DFT results

formula & symmetry & functional & volume [Å³ per atom] & experiment \\
\hline
NaTiSi2O6 & P-1 & r²SCAN+U & 11.0 & volume = 10.92 Å³/atom (180 K, diffraction) \\
Hg$_{2}$S & Pnma, No. 62 & r²SCAN+rVV10 & 25.1 & - \\
auric fluoride (AuF$_{3}$) & I4/mcm, No. 140 & r²SCAN+rVV10 & 18.1 & - \\
AgCr$_{3}$O$_{8}$ & C2/m, No. 12 & r²SCAN+U & 13.3 & - \\
LuBi2O4I & P4/mmm & PBE & 18.7 & volume = 17.89 Å³/atom (diffraction) \\
L12 TiZn$_{3}$ & Pm-3m, No. 221 & r2SCAN & 14.6 & volume = 15.20 Å³/atom (diffraction) \\
CrAs$_{2}$O$_{7}$ & P1, No. 1 & r2SCAN & 11.9 & - \\
SbSeOF7 & P21/m & r²SCAN+D4 & 15.1 & - \\
NaPt2Se3 & R-3m & r²SCAN+rVV10 & 22.5 & - \\
BaRuAsF & P4/nmm, No. 129 & r2SCAN & 20.6 & - \\
Na$_{4}$TlBr$_{5}$ & I4/m, No. 87 & r²SCAN+rVV10 & 28.2 & - \\
La$_{5}$NiGa$_{2}$ & Fmmm, No. 69 & r2SCAN & 28.4 & - \\
Ge2H6BrCl & Cm & r²SCAN+D4 & 16.9 & - \\
ScW$_{2}$B$_{6}$ & R-3m, No. 166 & PBE & 9.1 & - \\
Ti$_{5}$Rh & C2/m, No. 12 & PBE & 16.3 & - \\
Co$_{3}$TiSe$_{4}$ & P-4, No. 81 & r2SCAN & 21.7 & - \\